monoclinic AlAsSe3 in C2/m
functional: PBEsol+D3
calculated smallest direct gap: 0.600 eV

triclinic In2Ga4NP4As in P1
functional: HSE06 hybrid DFT
calculated smallest direct gap: 1.058 eV

ScMoN3 in Ama2
functional: DD-RSH-CAM
calculated smallest direct gap: 2.524 eV

trigonal MgPb2Se3 in P-3m1, (0001) biaxial strain, ε = +2.4%
functional: DFT (PBEsol)
calculated smallest direct gap: 0.344 eV

InGaZnO4 in R3m, +0.75% uniaxial strain along [1-100]
functional: DD-r²SCANH+SOC
calculated smallest direct gap: 3.987 eV
experiment: unstrained InGaZnO4 (R-3m): band gap = 3.5 eV (single crystal)

SiSn in P-6m2
functional: HSEsol
calculated smallest direct gap: 0.628 eV

trigonal Se, +1.12% [0001]/[1-100] shear strain
functional: GW (G₀W₀@HSE06)
calculated smallest direct gap: 2.059 eV
experiment: unstrained Se (P3221): smallest direct gap = 1.95 eV (at an unstated temperature)

monoclinic Mg3PCl3 in Pm
functional: RS-DDH
calculated smallest direct gap: 3.996 eV

Li2NaInCl6 in R3, -0.8% biaxial strain in the (10-10) plane
functional: GW (G₀W₀@HSE06)
calculated smallest direct gap: 6.857 eV

tetragonal KRb3Ag4Se4 in I4mm, +1.8% [001]/[110] shear strain
functional: DFT (PBEsol)
calculated smallest direct gap: 0.405 eV

chalcopyrite MgSiAs2 in I-42d
functional: HSE06 hybrid DFT
calculated smallest direct gap: 1.842 eV
experiment: band gap = 1.83 eV

InGaBP3 in Imm2
functional: DFT (PBEsol)
calculated smallest direct gap: 0.344 eV